Computed values

PBEsol+D3(BJ) predicts that As1 Cu3 Te4 [P-43m] (at a pressure of 0.5 GPa) has a cell volume per atom of 25.0 Å³/atom.
HSE06 hybrid DFT predicts that Cd1 Hg2 Mg1 Se4 [I-42m] ([100] axis strained by +1.6%, remaining dimensions unchanged) has an average nearest-neighbour interatomic distance of 2.630 Å, a distance from magnesium to the closest atom in its first coordination shell of 2.599 Å and a distance from magnesium to the furthest atom in its first coordination sphere of 2.599 Å.
r2SCAN meta-GGA predicts that Ti3MoGa2 [P4/mmm] has a N(E) within ~0.2 eV of EF of 0.532 states/eV per atom, a free-carrier plasma energy averaged over all directions of 2.218 eV, an in-plane Drude plasma frequency of 2.478 eV, a mean ρ0 × λ over crystal directions of 25.95 10⁻¹⁶ Ω m², a basal-plane ρλ of 20.85 10⁻¹⁶ Ω m² and a (ρλ)_c of 50.80 10⁻¹⁶ Ω m².
HSE06 hybrid DFT predicts that Sc2ZrGaC [P4/mmm] (on the lattice of Sc2TiGaC) has a N(E) within ~0.2 eV of EF of 0.283 states/eV per atom.
PET-OMat-S (machine-learned potential) predicts that Ag1 La1 Se2 [P2/m] (remark: without LO-TO splitting) has a maximum zone-center phonon frequency (no LO-TO splitting) of 170 1/cm.
HSE06 hybrid DFT predicts that Cu2 Ge1 Mg1 Se3 Te1 [Cm] has an electron effective mass m* of 0.14 mₑ.
HISS predicts that monoclinic germanium arsenide [C2/m] has a calculated band gap Eg of 1.18 eV. In experiments on it, the band gap is 0.8 eV (monoclinic layered, single crystal, 77 K, scanning tunnelling spectroscopy).
TM predicts that Ga3PSb2 [Pmm2] (remark: doubtful: the gap is so narrow that the bands may be crossed or inverted) has a calculated band gap Eg of 0.10 eV.
SevenNet-l3i5 (machine-learned potential) predicts that Ga1 Mg2 Si1 [Amm2] (uniaxial strain ε = -2.25% along [100]) has a cell volume per atom of 19.5 Å³/atom.
HSE06 hybrid DFT gives Al1 Na1 Te2 [I-42d] (in the AgAlTe2 lattice) a calculated band gap Eg of 3.50 eV.
DFT (PBEsol) predicts that Y10PN [P2/m] has a N(E) within ~0.4 eV of EF of 1.194 states/eV per atom, a Voigt–Reuss–Hill shear modulus of 25.37 GPa, a Young's modulus E in the Hill approximation of 64.82 GPa, a Γ-point frequency of the computational cell's topmost phonon branch of 396.4 1/cm, a mixing energy relative to Y5N and Y5P in the R-3m structure of 23.48 meV per atom and a VRH Poisson's ratio of 0.277.
r2SCAN meta-GGA predicts that Zr3Ti3Al2Si [P-62m] has a crystal density of 4.936 g/cc, an average nearest-neighbour interatomic distance of 2.730 Å, a lattice parameter a of 7.341 Å, a c-axis length of 3.600 Å and a ⟨dNN⟩ (Al site, 9-fold coordination) of 2.856 Å.
r2SCAN meta-GGA predicts that Ag2 Pb1 Se4 Zn1 [I-42m] (at a pressure of 3 GPa) has a N(E) within ~0.2 eV of EF of 0.195 states/eV per atom.
DFT (PBEsol) gives GaGeO3 [P-31m] a Debye temperature from elastic wave velocities of 485.1 K.
HSE06 hybrid DFT gives Al4 Sc3 Sn4 Y1 [Cm] a calculated band gap Eg of 0.00 eV.
r2SCAN meta-GGA predicts that Al1 Mg3 Sc3 Zn2 [P-62m] has a crystal density of 3.362 g/cc, an average nearest-neighbour interatomic distance of 2.843 Å, a lattice parameter a of 7.767 Å, a c-axis length of 3.455 Å and a ⟨dNN⟩ (Sc site, 11-fold coordination) of 3.081 Å.
MS1 predicts that P1 Rb1 Zn1 [P-6m2] has a formation enthalpy of -0.42 eV atom⁻¹.
vdW-DF-C09 gives Bi1 Li1 Rb2 [Cmcm] ((001) in-plane biaxial strain of +2%) a cell volume per atom of 40.8 Å³/atom.
PET-MAD-S 1.6 (machine-learned potential) predicts that fergusonite lutetium niobate has a lattice thermal conductivity at 300 K, averaged over x, y and z of 4.709 W/(m·K) and an average lattice thermal conductivity of the isotopically pure crystal at 300 K of 4.711 W/(m·K).
PET-OMAD-S (machine-learned potential) gives BaIn2Te4 [P4/nbm] a wavenumber of the lowest-lying optical phonon at the Brillouin zone centre (negative if imaginary) of 31.18 1/cm, a lattice thermal conductivity at 300 K, averaged over x, y and z of 1.181 W/(m·K), a κL perpendicular to c at 300 K of 0.969 W/(m·K), a lattice thermal conductivity κL along c at 300 K of 1.604 W/(m·K) and an average lattice thermal conductivity of the isotopically pure crystal at 300 K of 1.187 W/(m·K).
SOGGA gives Cs1 In2 K1 O2 [Cm] an electron effective mass m* of 0.46 mₑ.
HSE06 hybrid DFT gives Ag1 Cu1 Sn1 Te4 Zn1 [I-4] a calculated band gap Eg of 0.41 eV.
Stillinger-Weber (force field) gives Cd6S4SeTe [P3m1] a bulk modulus K of 57 GPa.
HSE12 predicts that Cd1 K1 Na1 Te2 [I-4m2] has a calculated smallest direct gap of 2.000 eV.
rev-vdW-DF2 gives S3 Se3 Sn2 V1 [R3] a cell volume per atom of 23.6 Å³/atom.
rVV10 gives Pb1 Si2 Sn1 Te6 [P312] a wavenumber of the lowest-lying optical phonon at the Brillouin zone centre (negative if imaginary) of 14.31 1/cm.
r2SCAN+D3(BJ) predicts that In1 S3 Sb1 [Cmc21] (uniaxial strain ε = -2.4% along [010]) has a wavenumber of the lowest-lying optical phonon at the Brillouin zone centre (negative if imaginary) of 31.68 1/cm.
HSE06+D3 gives GaSbSe4 [P-42c] a calculated band gap Eg of 2.38 eV.
PET-OMAD-S (machine-learned potential) gives Cd1 Mg2 Te4 Zn1 [Amm2] a cell volume per atom of 32.2 Å³/atom.
optB86b-vdW predicts that Au2 Ba1 In1 Zn1 [I-4m2] has a N(E) within ~0.2 eV of EF of 0.540 states/eV per atom.
PET-MAD-S 1.6 (machine-learned potential) gives Al2 Ga3 In2 Sb7 [R3m] a bulk modulus K of 47 GPa.
PET-OMat-S+D3(BJ) (machine-learned potential) gives As1 B1 Ga1 N1 [Amm2] (remark: without LO-TO splitting) a maximum zone-center phonon frequency (no LO-TO splitting) of 1347 1/cm.